Al3B2P5 (Imm2) by DFT (PBEsol) → volume 16.5 Å³ per atom
MgAl2Se4 spinel by DFT-LDA → volume 22.0 Å³ per atom
ordered Al0.5In0.5GaNAs (Pm, #6) by rMS-RPBEl → volume 17.6 Å³ per atom
CaNiF6 (R-3) by CHGNet 0.3.0+D3(BJ) (machine-learned potential) → volume 12.6 Å³ per atom
Au3GaBi2 (I4/mmm) by OFR2 → volume 23.1 Å³ per atom
Nb-Ni-Ru compound Nb8Ni3Ru (C2/m, #12), (001) in-plane biaxial strain of -2% by N12 → volume 15.2 Å³ per atom
ordered Si0.5Sn0.5 (R-3m, #166) by DFT-LDA → volume 26.0 Å³ per atom
PbZnSe2 (Pmn21) by DFT (PBEsol) → volume 26.7 Å³ per atom
Mg3Hg2ZnTe6 (P3m1) by DFT (PBEsol) → volume 32.8 Å³ per atom
wurtzite beryllium sulfide, under an applied pressure of 4 GPa by PET-OMat-S (machine-learned potential) → volume 14.0 Å³ per atom
zinc-blende indium antimonide, under uniaxial strain of +1% in the [110] direction by PET-OMAD-S+D3(BJ) (machine-learned potential) → volume 33.5 Å³ per atom [measured: unstrained InSb (F-43m): volume = 33.85 Å³/atom (diffraction)]
BiTeF (P3m1, #156), under uniaxial strain of +1.6% in the [11-20] direction by rVV10 → volume 25.8 Å³ per atom